Pd$_{5}$InSi (P4/mmm), (112) slab, slab: large by the study of adsorption in BEEF-vdW (on RPBE's structures) => σ$_{BEEF}$-vdW(ΔE$_{ads}$(H)) 0.12 eV, σ$_{BEEF}$-vdW(ΔE$_{ads}$(S)) 0.17 eV, σ$_{BEEF}$-vdW(ΔE$_{ads}$(H) − ΔE$_{ads}$(S)) 0.09 eV
Ti2VO4 (C2/c), element: V by PBEsol+U+V (U and V by linear response) => fundamental gap from Hubbard-corrected PBEsol (PBEsol+U+V) 3.18 eV
Sr2IrO4 (I41/acd) by DFT (r2SCAN) (remark: the magnetic order is undecided) => largest local moment 0.47 Bohr magnetons, volume magnetization μ$_{0M}$ 0.12 T, absolute DOS spin polarization at E$_{F}$ 81 %, ferromagnetic stabilization energy relative to the lowest competing magnetic order 0.0 meV per magnetic atom; vs experiment: ordered moment = 0.208 μB (for Ir, at 4 K, by neutron diffraction, on a single crystal), saturation moment per atom = 0.0071 μB (polycrystal, 5 K, weak ferromagnet, moment at 70 kOe, vibrating sample magnetometer)
NaCl-type ScSb by r2SCAN+rVV10, Reuss's bound at 300 K => Reuss bulk modulus K$_{R}$ at 300 K (r2SCAN) 69.9 GPa; vs experiment: bulk modulus = 58 GPa (powder, synchrotron X-ray diffraction under pressure)
Sr$_{2}$CeMnO$_{6}$ (P2$_{1}$/c), start: r²SCAN by G0W0 from r2SCAN => E$_{g}$ (G0W0/r2SCAN) 3.69 eV, minimum spin-conserving direct band gap (r2SCAN+G0W0) 3.75 eV, exchange splitting of the conduction band minimum from G0W0 on top of r2SCAN 0.00 eV, spin splitting ΔE$_{VBM}$ (G₀W₀/r²SCAN) 0.00 eV
Mn$_{8}$Ge (Fmmm), (010) slab by DFT (r2SCAN) (remark: on the Mn side of (010), nearest to Mn) => ΔE‡_diss(H$_{2}$O*, r²SCAN) 0.34 eV, r2SCAN transition-state energy for H$_{2}$O dissociation -0.14 eV
KSi$_{3}$As$_{3}$ (Pbam) by DFT (r2SCAN) => calculated density 3.23 g/cm3, energy above the convex hull of competing phases -53 meV atom⁻¹, cohesive energy 3.69 eV/atom
GdNi$_{2}$Ga (Pna2$_{1}$), (110) slab, slab: large by DFT (r2SCAN) => r²SCAN ΔE$_{ads}$(H) -0.938 eV, r2SCAN-calculated adsorption energy E$_{ads}$ for CO -2.54 eV, r2SCAN adsorption energy of H relative to that of CO 1.60 eV
Hf$_{3}$Ir (I$\bar{4}$2m) by DFT (r2SCAN) (remark: the magnetic order is undecided) => largest local moment 0.09 Bohr magnetons, volume magnetization μ$_{0M}$ 0.03 T, absolute DOS spin polarization at E$_{F}$ 6 %, ferromagnetic stabilization energy relative to the lowest competing magnetic order 3 meV per magnetic atom
LiAlTe$_{2}$ (I$\bar{4}$2d), (110) slab by r2SCAN+rVV10 => E$_{surf}$ 0.49 J/m^2
Ag2AlBO4 (I-4), (213) surface by DFT (r2SCAN) => E$_{surf}$ 0.73 J/m^2
AuSO$_{4}$ (Pbca) by hybrid DFT (HSE06) => calculated E$_{g}$ 3.12 eV
Hf$_{2}$AlN MAX phase (P6$_{3}$/mmc) by DFT (r2SCAN) => volume per atom 15.6 A^3/atom
Ni$_{2}$MnGe (I4/mmm) by DFT (r2SCAN) => volume per atom 12.1 A^3/atom
PbSb2O6-type SrSb$_{2}$O$_{6}$, (0001) slab by r2SCAN+rVV10 (remark: about 2.6 eV more on a face of like energy) => electron affinity (semilocal DFT) 1.50 eV, semi-local DFT ionization potential (IP) 5.23 eV
GaNb$_{3}$O$_{9}$ (Pmc2$_{1}$), (210) slab by DFT (r2SCAN) => VBM depth below vacuum 7.40 eV